Simulation summary

formula & space group & system & method & remark & result & experimental value \\
\hline
monoclinic As12 Cr2 Fe1 & P21/c & - & DFT (PBE) & - & a-axis lattice constant 5.081 angstrom; length of lattice vector b 15.15 angstrom; c-axis lattice parameter 7.747 angstrom; cell angle beta (conventional cell) 101.6 degrees & - \\
monoclinic ordered Mg0.5Zn0.5SnO3 & Cm & - & DFT (PBEsol) & - & average electron effective mass 0.24 m0 & - \\
monoclinic Ag6 Cl2 S1 Te1 & C2 & - & PET-MAD-S 1.6 (machine-learned potential) & doubtful: it relaxed to a cell whose proportions differ from the given one's by over 8% & enthalpy of formation -0.30 eV atom⁻¹ & - \\
beta-Si3N4 & P63/m & input structure in space group P63/m & CHGNet 0.3.0 (machine-learned potential) & - & V/N 10.6 A^3/atom & volume = 10.39 Å³/atom (200 K, diffraction) \\